Calculated properties

NaNb₃Se₆ (sodium niobium selenide) (P6̄2m, hexagonal) by r2SCAN+rVV10 -> average volume per atom 23.9 Å^3/atom
ThMnCuGe₂ (thorium manganese copper germanide) (P4/nmm, tetragonal) by DFT-r2SCAN -> average volume per atom 18.3 Å^3/atom
BeSO4 (I-4) by r2SCAN+rVV10 -> average volume per atom 11.3 Å^3/atom [observed: volume = 11.59 Å³/atom (diffraction)]
CeCo₂Al₆ intermetallic (Pmma, orthorhombic) by DFT-r2SCAN -> ρ 4.72 g cm⁻³, cohesive energy (E_coh) 4.19 eV atom⁻¹, density of states at the Fermi energy 0.66 per eV per atom
LaRhZn₂ intermetallic (R3̄m, rhombohedral), no spin by DFT-r2SCAN -> shear modulus μ 21 GPa, modulus of elasticity 59 GPa
layered antiperovskite Na₄OI₂ by DFT-r2SCAN -> ρ 3.50 g cm⁻³, energy above the convex hull of competing phases -7 meV atom⁻¹, cohesive energy (E_coh) 2.84 eV atom⁻¹
ScPtAs (scandium platinum arsenide) (P6₃mc, hexagonal) by DFT-r2SCAN -> calculated band gap 0.00 eV
FeVF₄ (iron vanadium fluoride) (Cmmm, orthorhombic) by r2SCAN+U -> largest site-resolved magnetic moment 3.46 Bohr magnetons, μ_0M_s 0.16 T, energy change from FM to the most stable non-FM ordering -20 meV per magnetic atom
NbAl₄ intermetallic (P4/nmm, tetragonal), compare: mixture by PBE against the same mixture -> E(compound) − E(competing-phase mixture) in DFT-PBE 27 meV atom⁻¹
Ir3Zn (Pm-3m) by DFT-PBE -> bulk modulus B 268 GPa
CuMoF₈ (copper molybdenum fluoride) (P42₁2, tetragonal) by r2SCAN+U -> largest site-resolved magnetic moment 0.70 Bohr magnetons, μ_0M_s 0.00 T
CaYNi4 (F-43m), element: H by DFT-r2SCAN -> calculated bandgap of the H-filled structure 0.21 eV
Hf2W3Fe (P63/mmc) by DFT-r2SCAN -> average volume per atom 17.3 Å^3/atom
Li₂SrAg₂ intermetallic (I4/mmm, tetragonal) by DFT-r2SCAN -> ρ 4.54 g cm⁻³, energy above the convex hull of competing phases 65 meV atom⁻¹, density of states at the Fermi energy 0.43 per eV per atom
La3Te2I5 (P21/m) by r2SCAN+D4 -> net spin moment 0.00 μ_B/atom
P₂O₂NH₇ (P1, triclinic) by r2SCAN+D4 -> average volume per atom 11.4 Å^3/atom
TaSCl (R3m, rhombohedral) by DFT-r2SCAN -> ρ 6.59 g cm⁻³, energy above the convex hull of competing phases 46 meV atom⁻¹, cohesive energy (E_coh) 5.36 eV atom⁻¹
SiHS (P21/c) by DFT-HSE06 -> calculated band gap 3.87 eV
CaV₂O₆ (calcium vanadium oxide) (Cm, monoclinic), no spin by DFT-r2SCAN -> average volume per atom 13.7 Å^3/atom
Ni₂PdCl₆ (nickel palladium chloride) (P3̄m1, trigonal) by DFT-r2SCAN -> enthalpy of formation -0.90 eV atom⁻¹
NbOBrF2 (Cm) by r2SCAN+rVV10 -> ρ 3.90 g cm⁻³, energy above the convex hull of competing phases 96 meV atom⁻¹, cohesive energy (E_coh) 5.19 eV atom⁻¹
Cs₄BiSbCl₁₂ (R3̄m, rhombohedral) by r2SCAN+rVV10 -> ρ 3.76 g cm⁻³, energy above the convex hull of competing phases 36 meV atom⁻¹, cohesive energy (E_coh) 3.04 eV atom⁻¹, density of states at the Fermi energy 0.32 per eV per atom
LiAgTe (F-43m) by DFT-r2SCAN -> ρ 5.60 g cm⁻³, energy above the convex hull of competing phases 11 meV atom⁻¹, cohesive energy (E_coh) 2.88 eV atom⁻¹
NaAgBi2O4 (C2) by DFT-HSE06 -> calculated band gap 1.79 eV